DFT results

(111)-oriented bcc indium metal surface, 8.8 Å film by WC (remark: doubtful: it includes the strain energy of another functional's geometry) -> γ_surf 0.48 J/m2; vs expt.: In (phase not stated): mean surface energy = 0.674 J/m² (high temperature, printed temperature unit doubtful)
KYS2 (R-3m) by r²SCAN -> a-axis lattice constant 4.043 angstrom, c-axis length 21.95 angstrom; vs expt.: a = 4.022, c = 21.884 Å (293 K, diffraction)